Experimentally, CsI (Pm-3m) has a highest zone-centre phonon of 63.71 cm⁻¹ (measured phonon dispersion). When CsCl-type CsI (Pm-3m, cubic) is calculated with r2SCAN0 (remark: without LO-TO splitting), the highest phonon wavenumber at q = 0 (without LO–TO splitting) is 56 cm-1.

We ran PBE0 on half-Heusler HfNiSn (F-43m, cubic) and found that its calculated lowest direct bandgap is 2.13 eV.

We ran revPBE on CrF2 (P21/c) and found that its calculated band-gap energy is 1.78 eV.

In the lab, ZnSiAs2 (I-42d) shows a = 5.606, c = 10.886 Å (experimental value quoted from earlier work). When chalcopyrite ZnSiAs2 is calculated with RPBE, the lattice parameter a is 5.727 Å and the length of lattice vector c is 11.135 Å.